Calculated properties

[GGA-PBE] Ir3Pt (Cmmm, no. 65), under uniaxial strain of +2.4% in the [100] direction: calculated band gap E_g = 0.00 eV
[GGA-PBE] InGa3Al3As7 (Cm, no. 8), in the InGa3Al3P7 lattice: calculated band gap E_g = 1.11 eV
[MS2] SnGeTe2 (R-3m, no. 166), +3.6% equibiaxial strain in (0001), other strain components zero (remark: doubtful: the gap is so narrow that the bands may be crossed or inverted): calculated band gap E_g = 0.06 eV
[HSE06@PBE] Ba2Zr2N3F3 (P-4m2): calculated band gap E_g = 3.20 eV
[r²SCAN] GaAlN2 (Pm, no. 6): calculated band gap E_g = 3.42 eV
[LDA] CoAlNi (P3m1, no. 156): calculated band gap E_g = 0.00 eV
[GGA-PBE] GeSi2C3 (P6_3mc, no. 186), biaxial ε_∥ = -0.8%, (11-20) plane: calculated band gap E_g = 1.83 eV
[HSE] carborundum (P-6m2, no. 187), under uniaxial strain of -2% in the [1-100] direction: calculated band gap E_g = 2.60 eV [measured: unstrained SiC (6H, P63mc): band gap = 3.0 eV (UV-Vis-NIR transmission)]
[GGA-PBEsol] CuSiP2 (I-42d, no. 122): calculated band gap E_g = 0.00 eV
[r²SCAN] wurtzite CdS (P63mc): calculated band gap E_g = 1.70 eV [measured: band gap = 2.5 eV (wurtzite)]
[LDA] FeCoO4, sheet, +4% biaxial strain in its plane: calculated band gap E_g = 0.00 eV
[HSE06@PBE] beta-disodium disulfide (P6_3/mmc, no. 194), +3% equibiaxial strain in (11-20), other strain components zero: calculated band gap E_g = 2.24 eV
[r²SCAN] vanadium disilicide (Fddd, no. 70): calculated band gap E_g = 0.00 eV [measured: VSi2 (P6222): band gap = 0 eV (a metal, no gap)]
[HSE03] Sn7Ge3Si2 (P3m1, no. 156), [1-100] axis strained by -2.4%, remaining dimensions unchanged: calculated band gap E_g = 0.00 eV
[GGA-PBE] Fe4Co3Pd (Cmmm, no. 65): calculated band gap E_g = 0.00 eV
[PBE0] Pb3SnS4 (P4/mmm, no. 123), +2.4% equibiaxial strain in (110), other strain components zero: calculated band gap E_g = 1.02 eV
[GGA-PBE] Ag2TiWO6 (R3, no. 146): calculated band gap E_g = 1.77 eV
[PBE0] Cu2InGaO4 (P-3m1, no. 164): calculated band gap E_g = 1.97 eV
[HSE06@PBE] 8H-zinc monosulfide: calculated band gap E_g = 3.17 eV [measured: band gap = 3.83 eV (8H)]
[WC] HfZr2N3 (I4/mmm): calculated band gap E_g = 0.00 eV
[GGA-PBEsol] Ga7P4As3 (Cm, no. 8): calculated band gap E_g = 1.15 eV
[AM05] Zr3Ti2N5 (C2/m, no. 12), biaxial ε_∥ = -4.5%, (100) plane: calculated band gap E_g = 0.00 eV
[HSE] Sb4S3SeTe2, atomically thin sheet, uniaxially strained by +4% along a shortest lattice vector, transverse dimensions unchanged: calculated band gap E_g = 0.90 eV
[GGA-PBEsol] HfZrRe2Si2 (Amm2, no. 38), under uniaxial strain of -1.5% in the [100] direction: calculated band gap E_g = 0.00 eV